First-principles data

r²SCAN gives In₂IrSr (Cmcm, No. 63) an average volume per atom of 24.3 Å^3/atom.
r²SCAN gives CaHf2Ir3 (P-3m1) an average volume per atom of 18.0 Å^3/atom.
r2SCAN+rVV10 predicts that Ca₃Se₄Sn (P4/mmm, No. 123) has an average volume per atom of 26.2 Å^3/atom.
r²SCAN predicts that K3B5PO11(OH)2 (P2/c) has an average volume per atom of 12.4 Å^3/atom.
HSE gives Ag5SiO4 (Pnnm) an average volume per atom of 14.5 Å^3/atom.
HSE predicts that Ag₂CdS₂Se₂Si (Pc, No. 7) has an average volume per atom of 24.2 Å^3/atom.
r²SCAN predicts that Pd₇Se₄ (P2₁2₁2, No. 18) has an average volume per atom of 17.6 Å^3/atom.
r2SCANh predicts that IrO₄Sc (P2₁/c, No. 14) has an average volume per atom of 11.1 Å^3/atom.
r2SCAN+rVV10 predicts that BiCTi₃ (Cmcm, No. 63) has an average volume per atom of 16.0 Å^3/atom.
PBE0 predicts that Sr3Ga2O6 (I4/mmm) has an average volume per atom of 13.6 Å^3/atom.
r2SCAN+rVV10 predicts that InSeY₂ (R-3m, No. 166) has an average volume per atom of 26.3 Å^3/atom.
HSE predicts that tephroite (Mn₂O₄Si) has an average volume per atom of 11.6 Å^3/atom. When it is measured, the volume is 11.61 Å³/atom (diffraction).